C20H8Cl2N4O4 in P21/c by r²SCAN+rVV10 shifted to the HSE06 gap => direct absorption edge (α = 1 μm⁻¹) 3.24 eV, calculated blueshift of the absorption onset from the bandgap 0.06 eV, direct absorption edge (α = 10 μm⁻¹) 3.32 eV, α_dir(589 nm) 0.00 per μm, ideal PCE at 0.5 μm absorber thickness (direct transitions only) 2.6 %
RbKCdF4 in I4mm by DFT (r2SCAN) => r²SCAN energy gap without spin-orbit interaction 4.60 eV
SrCo2SbF8 in P-1 by r²SCAN+U => 3d orbital population per Co atom (occupied states) 7.5, band center ε_3d − EF of occupied Co states -3.41 eV, 5s orbital population per Sb atom (occupied states) 1.9, band center ε_5s − EF of occupied Sb states -9.39 eV, 5p orbital population per Sb atom (occupied states) 1.0, band center ε_5p − EF of occupied Sb states -8.78 eV
CsIO3 in R3m by DFT (r2SCAN) => average volume per atom 20.6 Å3/atom [experiment: volume = 20.37 Å³/atom (296 K, diffraction)]
ZnMn2GeO6 in R3 by r²SCAN+U => average volume per atom 10.2 Å3/atom
Li2EuGeSe4 in I-42m by DFT (r2SCAN) => largest spin magnetic moment in an atom-centered sphere 6.90 μB
KPb2YI8 in P2/m by r²SCAN+rVV10 => Vzz at the Y nucleus 1.83 ×10²¹ V/m², ηQ(Y) 0.70
Ca2NiWO6 in P21/c by r²SCAN+U => 3d orbital population per Ni atom (occupied states) 8.2, mean energy of the filled nickel 3d states measured from the valence band edge -2.40 eV, 5d orbital population per W atom (occupied states) 3.0, mean energy of the filled tungsten 5d states measured from the valence band edge -4.44 eV, 2p orbital population per O atom (occupied states) 5.1, mean energy of the filled oxygen 2p states measured from the valence band edge -2.46 eV
YScMgAl in F-43m by DFT (r2SCAN) => unscreened Drude plasma frequency ħω_p 3.12 eV, lowest plasmon excitation energy 4.69 eV, interband threshold energy Eib 0.48 eV, photon-energy span of the clear window above the plasmon 0.00 eV, negative of the ratio of the real to the imaginary part of the permittivity at 633 nm 0.10, fraction of incident sunlight absorbed by an opaque specimen 45 %
La5AuIn2 in Pbam by DFT (r2SCAN) => Bader partial charge averaged over La sites 1.06 e, Bader partial charge averaged over Au sites -1.98 e, Bader partial charge averaged over In sites -1.67 e
NaNpMo2O8 in I-4 by DFT (r2SCAN) => ΔE to next VB (same spin) 0.03 eV
AgCu2SnF8 in C2/m by hybrid DFT (HSE06) => calculated Eg 0.16 eV